Simulation summary

Task: estimate the PET-MAD-S 1.6 (machine-learned potential) result for NaCl-type tin antimonide.
Answer: volume 29 Å^3/atom
As measured, SnSb (Fm-3m) has a volume of 28.79 Å³/atom (diffraction).

Task: estimate the r2SCAN+D3(BJ) result for C₅H₄N₂Se₂ (P2₁/m, no. 11).
Answer: volume 12 Å^3/atom

Q: What does PBEsol give for In₄SiGeS₁₀ (P1, no. 1)?
A: The volume is 27 Å^3/atom.

Task: estimate the MACE-MPA-0 (machine-learned potential) result for BaZnSi (P6₃/mmc, no. 194) (-1.2% biaxial strain in the (10-10) plane).
Answer: volume 27 Å^3/atom
When unstrained BaZnSi (P63/mmc) is measured, the volume is 26.90 Å³/atom (diffraction).

Q: What does SevenNet-l3i5 (machine-learned potential) give for Cd2ZnS3 (I4/mmm)?
A: The volume is 20 Å^3/atom.

Task: estimate the PBEsol result for Zr₅Cu₂Al (I4/mmm, no. 139).
Answer: volume 18 Å^3/atom

Task: estimate the r²SCAN result for Pd₄CuAgSn₂ (P4/nmm, no. 129) (at 4 GPa).
Answer: volume 16 Å^3/atom

Q: What does PBEsol give for LiFeHfTiO₆ (R3, no. 146)?
A: The volume is 11 Å^3/atom.